LDA, Reuss's bound, as under hydrostatic pressure run on calcite (CaCO3) finished: incompressibility = 87 GPa; vs experiment: bulk modulus 73.2 GPa (calcite)
r²SCAN+rVV10 run on hexagonal Fe2P finished: incompressibility = 233 GPa; vs experiment: bulk modulus 165 GPa (powder)
revTPSS, Reuss's bound, as under hydrostatic pressure run on Y-123 (Ba2YCu3O7) finished: incompressibility = 122 GPa; vs experiment: bulk modulus 106 GPa (powder, 0 K, ultrasonic pulse-echo)
r²SCAN+rVV10 run on CoP3 (Im-3) finished: incompressibility = 162 GPa; vs experiment: bulk modulus 152 GPa (skutterudite)
HSE06 hybrid DFT run on LaRu4Sb12 (Im-3) finished: incompressibility = 111 GPa; vs experiment: bulk modulus 98 GPa
revPBE+D3 run on O'3-NaNiO2 (C2/m) finished: incompressibility = 118 GPa; vs experiment: bulk modulus 119.6 GPa (monoclinic Jahn-Teller distorted layered, 290 K, high-pressure neutron powder diffraction)
optB86b-vdW, Reuss's bound, as under hydrostatic pressure run on CdI2-type CoBr2 finished: incompressibility = 22 GPa; vs experiment: bulk modulus 24.9 GPa
r²SCAN0 run on A15 Mo3Si (Pm-3n) finished: incompressibility = 287 GPa
SCAN run on YbAgGe (P-62m) finished: incompressibility = 81 GPa
r²SCAN+D3, Reuss's bound, as under hydrostatic pressure run on rhodochrosite (MnCO3) (R-3c) (remark: D3 may have made this false) finished: incompressibility = 109 GPa; vs experiment: bulk modulus 107 GPa (calcite structure, powder, 300 K, high-pressure energy-dispersive XRD)
PBEsol, Reuss's bound at 300 K, on the crystal relaxed again in that run on zircon-type GdVO4 finished: incompressibility = 126 GPa; vs experiment: bulk modulus 114.6 GPa (powder, ultrasonic measurements)
PBE, under hydrostatic pressure run on siderite (FeCO3) (R-3c) finished: incompressibility = 103 GPa; vs experiment: bulk modulus 117 GPa
RPA run on ureyite (NaCrSi2O6), at the r2SCAN+U geometry finished: incompressibility = 135 GPa; vs experiment: bulk modulus 134 GPa (with a fitted pressure derivative of 2.0, by high-pressure x-ray diffraction, on a single crystal)
SCAN run on MnSiO3 clinopyroxene finished: incompressibility = 94 GPa; vs experiment: bulk modulus 102 GPa (clinopyroxene P21/c)
B3LYP run on Mg7Si4O14(OH)2 (C2) finished: incompressibility = 136 GPa; vs experiment: Mg1.75SiH0.5O4 (alloy, wadsleyite, Imma): bulk modulus 153 GPa (single crystal, hydrous; K0' fixed at 4, single-crystal X-ray diffraction)
PBE+D3 run on pyrochlore Y2Ti2O7 (Fd-3m) finished: incompressibility = 193 GPa; vs experiment: bulk modulus 170.7 GPa (single crystal, resonant ultrasound spectroscopy)
revPBE+D3 run on rhombohedral B4C finished: incompressibility = 232 GPa; vs experiment: bulk modulus 247 GPa
vdW-DF3-opt2 run on zincochromite (ZnCr2O4) finished: incompressibility = 188 GPa; vs experiment: bulk modulus 183.1 GPa (spinel)
DFT (PBE) run on diopside (CaMgSi2O6) finished: incompressibility = 98 GPa; vs experiment: bulk modulus 113 GPa (diopside)
HSE06+D3 run on PbF2 (Fm-3m) finished: incompressibility = 76 GPa; vs experiment: bulk modulus 64 GPa (neutron diffraction under pressure)
RPBE run on chalcopyrite CuInSe2 finished: incompressibility = 46 GPa; vs experiment: bulk modulus 62 GPa (chalcopyrite)
r²SCAN0 run on Ta4AlC3 MAX phase finished: incompressibility = 268 GPa; vs experiment: bulk modulus 261 GPa (powder, anvil cell compression)
vdW-DF2 run on monticellite (CaMgSiO4) (Pnma) finished: incompressibility = 99 GPa; vs experiment: bulk modulus 113 GPa (monticellite, single crystal, pressure derivative assumed 4, static compression XRD)
r²SCAN+rVV10 run on CeCoIn5 (P4/mmm) finished: incompressibility = 70 GPa; vs experiment: bulk modulus 78.2 GPa (tetragonal HoCoGa5 type, powder, 295 K, high-pressure x-ray diffraction)
BEEF-vdW run on Ag (Fm-3m) finished: incompressibility = 74 GPa; vs experiment: bulk modulus 100.7 GPa (fcc)
DFT (PBE) run on skutterudite RhAs3 finished: incompressibility = 116 GPa; vs experiment: bulk modulus 130 GPa (skutterudite)
r²SCAN+U, Reuss's bound at 300 K run on szomolnokite (FeSO4·H2O) (C2/c) finished: incompressibility = 45 GPa; vs experiment: bulk modulus 45.2 GPa (high-pressure XRD)
PBE0 run on L12 ZrRh3 (Pm-3m) finished: incompressibility = 240 GPa
revPBE run on perovskite SmScO3 finished: incompressibility = 151 GPa
revPBE+D3 run on B2 RuAl finished: incompressibility = 228 GPa; vs experiment: bulk modulus 208 GPa
optB88-vdW run on cyanospinel K2Cd(CN)4 finished: incompressibility = 18 GPa
DFT (PBEsol) run on K2Zn(CN)4 (Fd-3m) finished: incompressibility = 18 GPa